DFT results

crystal & symmetry & system & functional & remark & result & observed \\
\hline
tetragonal NaCaIrH6 & P4/nmm & +1.6% biaxial strain in the (001) plane & PBEsol & - & calculated E_g^dir 3.291 eV & - \\
monoclinic C6H4Br2O2S & Pc & +2% biaxial strain in the (001) plane & DD-r²SCANH & - & calculated E_g^dir 5.796 eV & - \\
trigonal SrNiSeO6 & P312 & - & HSE06 & - & calculated E_g^dir 3.160 eV & - \\
Al4Se4BrClI2 & P1 & - & vdW-DF2 & - & calculated E_g^dir 1.813 eV & - \\
trigonal Sc6AsN5 & P31m & +1% biaxial strain in the (0001) plane & DD-r²SCANH & - & calculated E_g^dir 2.998 eV & - \\
rhombohedral Ca4N2HBr & R-3m & - & DD-r²SCANH & - & calculated E_g^dir 3.797 eV & - \\
theta-aluminium oxide & C2/m & - & HSE06 & - & calculated E_g^dir 6.893 eV; harmonic mean of the directional hole effective masses 4.191 m_e & Al2O3 (R-3c): band gap 8.8 eV \\
GaScO3 & R3m & on the lattice of GaAlO3 & HSE06 & - & calculated E_g^dir 4.950 eV & - \\
Na2SiMoN4 & I-4 & on the lattice of Na2GeMoN4 & mBJ+SOC & - & calculated E_g^dir 3.016 eV & - \\
monoclinic SeOCl2 & P21/m & at 1.5 GPa & rev-vdW-DF2 & - & calculated E_g^dir 2.696 eV & - \\
monoclinic K4Pt2Te3Se & Cm & -0.8% biaxial strain in the (100) plane & PBEsol & - & calculated E_g^dir 1.129 eV & - \\
triclinic C6H10INO2 & P-1 & - & PBEsol+D3(BJ) & - & calculated E_g^dir 3.692 eV & - \\
monoclinic C28H22O2S4 & P21/c & at 2 GPa & HSE06+D3(BJ) & - & calculated E_g^dir 1.865 eV & - \\
Bi4Ge3O12 & I4/mmm & +1.5% uniaxial strain along [110] & rev-vdW-DF2 & - & calculated E_g^dir 1.767 eV & unstrained Bi4Ge3O12 (eulytite, I-43d): band gap 4.1 eV (298 K, approximate value) \\
rhombohedral CdAlPS & R3m & - & LDA & - & calculated E_g^dir 1.781 eV & - \\
monoclinic Cd2HgZnSe4 & Pm & - & PBEsol & - & calculated E_g^dir 0.147 eV & - \\
monoclinic LHO & C2/m & - & HSE06 & - & calculated E_g^dir 5.816 eV & - \\
rhombohedral ZnHfSe3 & R-3 & at 6 GPa & HSE06@PBE & - & calculated E_g^dir 1.997 eV & - \\
Ba2PdO3 & Immm & - & LAK & - & calculated E_g^dir 1.026 eV & - \\
monoclinic Pb4H8N2S2 & C2/c & - & r²SCAN+rVV10 & - & calculated E_g^dir 1.809 eV & - \\
monoclinic MnBSn & P21/m & - & HISS & doubtful & calculated E_g^dir 0.988 eV & - \\
trigonal germanium carbide & P3m1 & at 5 GPa & LDA & - & calculated E_g^dir 3.413 eV & - \\
orthorhombic carbon bisulfide & Cmce & - & r²SCAN+rVV10 & - & calculated E_g^dir 3.542 eV & - \\
Te2Se & P63mc & +3% uniaxial strain along [0001] & LDA & - & calculated E_g^dir 0.605 eV & - \\
Ag2CdGeTe4 & I-42m & -4.5% uniaxial strain along [100], other dimensions held & HSE06 & - & calculated E_g^dir 0.550 eV & - \\
triclinic C6H6In2F2Se4 & P-1 & at 1 GPa & HSE06+D3 & - & calculated E_g^dir 3.878 eV & - \\
KTlI2 & R-3m & - & vdW-DF-cx & - & calculated E_g^dir 3.075 eV & - \\
orthorhombic Cd4SSe2Te & Pmm2 & at 2 GPa & PBE0@PBE & - & calculated E_g^dir 1.891 eV & - \\
triclinic C4H8N2O2Se & P-1 & - & HSE06+D3 & - & calculated E_g^dir 3.523 eV & - \\
monoclinic Hg2Zn3Se3Te2 & Cm & - & HSE06 & - & calculated E_g^dir 0.834 eV & - \\
B2SbAs & Cm & +3% uniaxial strain along [100], other dimensions held & HSE12s & - & calculated E_g^dir 1.092 eV; harmonic mean of the directional hole effective masses 0.275 m_e & - \\
orthorhombic C2H6Cl5SeTa & Cmc21 & - & r²SCAN+D3(BJ) & - & calculated E_g^dir 2.509 eV & - \\